First-principles data

| crystal | space group | system | method | remark | result | expt. |
|---|---|---|---|---|---|---|
| CuAu-ordered Ga2AsSb | P-4m2, no. 115 | - | PET-OMat-S (machine-learned potential) | - | formation energy -0.21 eV/atom | - |
| B1 Fe1 Ni1 P1 | Pm, no. 6 | - | PBEsol | - | formation energy -0.19 eV/atom | - |
| Mn1 S8 Ta4 | P6_3/mmc, no. 194 | +1.2% biaxial strain in the (0001) plane | CHGNet 0.3.0 (machine-learned potential) | - | volume 19.3 Å³/atom | - |
| 2H-AgGaO2 | P63/mmc | -3.6% biaxial strain in the (0001) plane, other dimensions held | HSE06@PBE | - | calculated band gap 1.90 eV | unstrained AgGaO2 (β, cristobalite type): band gap = 2.18 eV |
| Be2 Pt1 Ru1 | P4/mmm, no. 123 | +1.2% shear strain between [100] and [001] | PET-OMAD-S (machine-learned potential) | - | energy relative to the unstrained cell 0.494 meV/atom; shear stress 1.220 GPa | - |
| FeOCl-type zirconium nitride chloride | - | - | r2SCAN | - | calculated band gap 2.27 eV | ZrNCl (R-3m): band gap = 3.0 eV |
| Hf1 Li8 O6 | R-3, no. 148 | -1% biaxial strain in the (0001) plane | PBE | - | hole mass (harmonic mean over directions) 1.539 m_e; energy relative to the unstrained cell 1.416 meV/atom; mean in-plane stress, positive in tension -2.140 GPa | - |
| Al5 Ga3 N8 | P3m1, no. 156 | P3m1 order with 25% unlike pairs | r2SCAN | doubtful: it includes the strain energy of another functional's geometry | formation energy -1.30 eV/atom | - |